Simulation summary

Formula	Space group	System	Functional	Result	lab value
magnesium cobalt telluride (MgCoTe3)	Pmn21, No. 31	-	r²SCAN+rVV10	D_calc 6.54 g/cm³; energy above the lowest-energy combination of other phases 60 meV per atom; E_coh per atom 3.33 eV/atom; electronic density of states at the Fermi level N(EF) 0.18 per eV per atom	-
Mn-Al compound MnAl2	Immm, No. 71	(051) surface plane	r2SCAN	surface energy per unit area 1.37 J m-2	-
rock salt magnesium polonide	-	-	r2SCAN	relative energy of the zinc-blende phase -72 meV per atom	-
SO2F2 (sulphuryl fluoride)	Fmm2, No. 42	-	r²SCAN+rVV10	computed Eg 6.81 eV	-
manganese bismuth antimonide (Mn2BiSb)	Pmmn, No. 59	-	r2SCAN	net spin moment 1.92 μB/atom	-
Y2O2(CN2) (yttrium dioxymonocyanamide)	Immm, No. 71	(010) surface plane	r2SCAN	surface energy per unit area 0.67 J m-2	-
Ba2SmMgN3	C2/m	-	r2SCAN	average volume per atom 21.3 A^3/atom	-
FeGa3O6	C2/c	-	HSE06	computed Eg 3.96 eV	Ga1.5Fe0.5O3 (alloy, C2/m): band gap = 2.78 eV (film, doped, optical transmission)
La2CuGaO6	R32	-	r²SCAN+U	bulk modulus 178 GPa	-
yttrium gold ruthenium oxide (YAuRu2O6)	P4/nbm, No. 125	-	r2SCAN	enthalpy of formation -1.40 eV/atom	-
FeInO3	R32	(10-14) surface	r2SCAN	valence band maximum below the vacuum level 6.11 eV	-
Mn2F5	Cmcm	-	r²SCAN+U	maximum local magnetic moment 4.07 μ_B; saturation magnetization 0.00 T; FM stabilisation energy against the most favourable competing order -8 meV per magnetic atom	-